Simulation summary

GGA-PBEsol gives pyrochlore Lu2Zr2O7 an average volume per atom of 12.6 Å^3/atom. MACE-MPA-0 (machine-learned potential) predicts that IrNiSi2 [Pmn21] has an average volume per atom of 13.4 Å^3/atom. GGA-PBEsol gives CsBaI3 [Pnma] an average volume per atom of 47.9 Å^3/atom. LDA predicts that InGaN2 [P3m1] has an average volume per atom of 13.0 Å^3/atom. SevenNet-l3i5 (machine-learned potential) gives K3Cl2Br [Immm] an average volume per atom of 34.3 Å^3/atom. GGA-PBE predicts that InGaPAs [R3m] has an average volume per atom of 25.1 Å^3/atom. GGA-PBE predicts that HfZrO4 [I41/a] has an average volume per atom of 11.4 Å^3/atom. MACE-MPA-0 (machine-learned potential) predicts that Y3TaO7 [Cmcm] has an average volume per atom of 13.6 Å^3/atom. When Y3TaO7 (C2221) is measured, the volume is 13.17 Å³/atom (diffraction). PET-OMat-S (machine-learned potential) gives Be2SeS [P-4m2] an average volume per atom of 15.9 Å^3/atom. PET-OMat-S+D3(BJ) (machine-learned potential) predicts that CdHg5S6 [P31m] has an average volume per atom of 25.8 Å^3/atom. MACE-MPA-0 (machine-learned potential) predicts that YScTa2O8 [C2] has an average volume per atom of 12.0 Å^3/atom. GGA-PBE predicts that ZnSiN2 [P3m1] has an average volume per atom of 10.8 Å^3/atom. GGA-PBEsol gives rock-salt SnSe [Fm-3m] an average volume per atom of 26.2 Å^3/atom. Experimentally, it has a volume of 27.27 Å³/atom (diffraction). GGA-PBEsol predicts that L10 PdPt [P4/mmm] has an average volume per atom of 14.7 Å^3/atom. AM05 predicts that Au2BiSn [P-6m2] has an average volume per atom of 23.9 Å^3/atom. PBE+D3(BJ) gives CuClBr [Cm] an average volume per atom of 22.9 Å^3/atom. GGA-PBE predicts that Mn2Fe3 [Immm] (remark: doubtful) has an average volume per atom of 11.0 Å^3/atom. PBEsol+U predicts that Ba2ZrTiO6 [Fm-3m] has an average volume per atom of 13.5 Å^3/atom. GGA-PBEsol predicts that In2SnPb [I-42d] has an average volume per atom of 27.7 Å^3/atom. vdW-DF2 gives AuCu3-type LaBi3 an average volume per atom of 36.2 Å^3/atom. GGA-PBEsol gives AlGa3N4 [Cm] an average volume per atom of 11.1 Å^3/atom. GGA-PBEsol gives TaGeSi [P3212] an average volume per atom of 15.1 Å^3/atom. MACE-MPA-0 (machine-learned potential) gives Sc3Al2GaN6 [C2/m] an average volume per atom of 10.4 Å^3/atom. GGA-PBEsol gives VMoN2 [P-3m1] an average volume per atom of 9.1 Å^3/atom. r²SCAN gives Pb5S4Se [C2/m] an average volume per atom of 27.2 Å^3/atom. PET-OMat-S (machine-learned potential) gives Mn2SiGe [P21] an average volume per atom of 12.6 Å^3/atom. GGA-PBE gives RhNiPb4 [I422] an average volume per atom of 22.6 Å^3/atom. GGA-PBEsol gives CuAl [R-3m] an average volume per atom of 13.3 Å^3/atom. Experiment gives CuAl (C2/m) a volume of 14.03 Å³/atom (diffraction). GGA-PBEsol predicts that Al4NAs2P [Pmm2] has an average volume per atom of 18.3 Å^3/atom. MACE-MPA-0+D3(BJ) (machine-learned potential) predicts that TiGe2O6 [C2] has an average volume per atom of 15.3 Å^3/atom. GGA-PBE predicts that TiIrO4 [I-4m2] has an average volume per atom of 12.3 Å^3/atom. r²SCAN+rVV10 predicts that Bi3SbS2TeSe3 [Cm] has an average volume per atom of 28.6 Å^3/atom.